Computed values

With GGA-PBE, we obtain for monoclinic Zn2As2O7 (zinc pyroarsenate) (space group C2/m) (+1% isotropic strain within the (100) plane) a mean atomic volume of 12.6 Å³ per atom. In the lab, unstrained Zn2As2O7 (C2/c) shows a volume of 12.13 Å³/atom (240 K, diffraction).
With rSCAN, we obtain for ZrSiC2 (space group R3m) (+1.6% uniaxial strain along [0001]) a direction-averaged hole mass mh (harmonic mean) of 0.770 m0.
Calculations on Sn2Si3 (space group Cm) (-1% biaxial strain in the (001) plane) with SevenNet-0 (machine-learned potential) yield an E_strain of 1.179 meV per atom and a mean in-plane stress (negative in compression) of -0.719 GPa.
With SevenNet-0 (machine-learned potential), we obtain for CdRuP2 (space group R3m) (remark: doubtful: it relaxed to a cell whose proportions differ from the given one's by over 8%) a lowest q = 0 optical phonon frequency ν_opt (minus sign if imaginary) of -93.59 cm-1.
Calculations on Fe3Co4Pt (space group Cmmm) (-2.4% uniaxial strain along [001]) with AM05 yield a magnetic moment per atom of 1.87 Bohr magnetons per atom.
Calculations on monoclinic Y2Sc4InN7 (space group Cm) (uniaxial strain ∥ [100]: -1.5%) with DFT-LDA yield a lattice constant a of 13.93 Å, a lattice constant b of 3.255 Å, a cell length c of 7.936 Å, a density ρ of 5.679 g/cc, an average distance from each atom to its closest neighbor of 2.217 Å and a minimum first-shell coordination distance d_min of Sc of 2.173 Å.
With GGA-PBEsol, we obtain for C16 Zr2Ni (space group I4/mcm) (-1.5% biaxial strain in the (100) plane) an average DOS within approximately ±0.2 eV of the Fermi level of 1.023 states/eV per atom, an E_strain of 3.564 meV per atom and a mean in-plane stress (negative in compression) of -2.086 GPa.
With rigid-ion Morse (force field), we obtain for SrCuFeO3 (space group P2/m) (remark: doubtful: it relaxed to a cell whose proportions differ from the given one's by over 8%) a mean atomic volume of 13.2 Å³ per atom.